Experiment gives unstrained WMoS4 (alloy, P63/mmc) a band gap of 1.4 eV (photoluminescence at ambient conditions). DFT (r2SCAN) predicts that WMoS₄ [No. 187] (+1% biaxial strain in (0001), no Poisson relaxation) has a calculated electronic band gap of 0.89 eV.

DFT (PBEsol) gives InV₂C [No. 194] (+1.5% equibiaxial strain in (0001)) a calculated electronic band gap of 0.00 eV.